{"formula": "ScZrPt6", "sg": "P63/mmc", "xc": "r2SCAN meta-GGA", "volume [Å³/atom]": 16}
{"formula": "Al7Er8MnO24", "sg": "P-1, no. 2", "xc": "r²SCAN0", "volume [Å³/atom]": 10}
{"formula": "Ge3SSe2", "sg": "P3m1, no. 156", "xc": "r²SCAN+rVV10", "volume [Å³/atom]": 22}
{"formula": "Zn(OH)F", "sg": "Pnma", "xc": "r²SCAN+rVV10", "volume [Å³/atom]": 9, "experiment": "volume 9.38 Å³/atom (diffraction)"}
{"formula": "O8W3Zr", "sg": "P63mc, no. 186", "xc": "r2SCAN meta-GGA", "volume [Å³/atom]": 12}
{"formula": "InN2Re", "sg": "I-42d, no. 122", "xc": "r2SCAN meta-GGA", "volume [Å³/atom]": 18}
{"formula": "Be2CdS3", "sg": "Cmc21, no. 36", "xc": "HSE06 hybrid DFT", "volume [Å³/atom]": 17}
{"formula": "NiP20Si10W5", "sg": "Cmc21, no. 36", "xc": "r²SCAN+rVV10", "volume [Å³/atom]": 18}
{"formula": "La2N5Th2Ti", "sg": "Immm, no. 71", "xc": "DFT (PBEsol)", "volume [Å³/atom]": 16}
{"formula": "Mn2O12SnTi3", "sg": "Cmmm, no. 65", "xc": "r²SCAN+U", "volume [Å³/atom]": 10}
{"formula": "As7Be8EuGeNa7O32", "sg": "C2, no. 5", "xc": "r2SCAN meta-GGA", "volume [Å³/atom]": 12}
{"formula": "CuHf3O24V8", "sg": "P-1, no. 2", "xc": "HSE06 hybrid DFT", "volume [Å³/atom]": 13}